GGA-PBEsol run on CdSiCS in P3m1, no. 156, (11-20) surface plane, 6.7 Å thick film finished: valence band maximum below the vacuum level = 4.88 eV
rev-vdW-DF2 run on alpha-GeSe in Pnma, sheet, 1 layer finished: valence band maximum below the vacuum level = 4.67 eV; vs experiment: GeSe (orthorhombic (GeS-type, Pnma)): ionisation energy = 5.47 eV (photoemission)
GGA-PBE run on SiO2, (0001) surface slab, thickness ~7 Å, Se replacing the outermost O atoms finished: valence band maximum below the vacuum level = 6.41 eV
HSE run on wurtzite AlN, (10-10) surface plane, 10.8 Å thick film finished: valence band maximum below the vacuum level = 6.50 eV; vs experiment: AlN (P63mc): ionisation energy = 9.5 eV (air-exposed epitaxial film, unchanged after sputter and anneal, synchrotron ARUPS)
GGA-PBEsol run on InSb, (110) surface slab, thickness ~9 Å, As replacing the outermost Sb atoms finished: valence band maximum below the vacuum level = 4.74 eV
WC run on ZnO in P42/mnm, (100) surface, 8.3 Å film finished: valence band maximum below the vacuum level = 5.62 eV; vs experiment: ZnO (P63mc): ionisation energy = 7.92 eV
optB86b-vdW run on ordered In0.5Ga0.5Se in P3m1, no. 156, 2D sheet, 2L (remark: doubtful) finished: valence band maximum below the vacuum level = 5.89 eV
GGA-PBE run on KI in Fm-3m, no. 225, (0 0 1) surface plane, 14.4 Å thick film finished: valence band maximum below the vacuum level = 5.73 eV; vs experiment: KI (Fm-3m): ionisation energy = 7.3 eV (photoemission threshold)
LDA run on Sc2Sb2SeS3Te2, 2D sheet (remark: doubtful) finished: valence band maximum below the vacuum level = 6.37 eV
GGA-PBEsol run on Sn2GeSb6Te12, sheet finished: valence band maximum below the vacuum level = 4.82 eV
r2SCAN+D3(BJ)-ATM run on TiO2 in P6222, (11-20) surface, 6.7 Å film finished: valence band maximum below the vacuum level = 7.16 eV; vs experiment: TiO2 (phase not stated): ionisation energy = 7.3 eV
LDA run on ordered Hf0.5Zr0.5O2 in Pc, no. 7, (0 1 0) surface plane, 5.2 Å thick film (remark: doubtful: the cells may differ in a second way, such as a distortion that only some of them made, so their differences needn't come from the stated change) finished: valence band maximum below the vacuum level = 7.64 eV
r²SCAN run on GeSc2SeTe3 in Imm2, no. 44, (1 0 0) surface plane, 8.6 Å thick film finished: valence band maximum below the vacuum level = 4.65 eV
GGA-PBE run on Sc2AlN3 in Immm, no. 71, (0 0 1) surface plane, 13.7 Å thick film finished: valence band maximum below the vacuum level = 3.37 eV
HSE06@PBE run on ordered Sn0.5Ge0.5O2 in P-421m, no. 113, (1 0 0) surface plane, 4.6 Å thick film finished: valence band maximum below the vacuum level = 9.75 eV
PBE+D3(BJ) run on Sn3S2Se4 in C2/m, no. 12, 2D sheet, 2L finished: valence band maximum below the vacuum level = 6.14 eV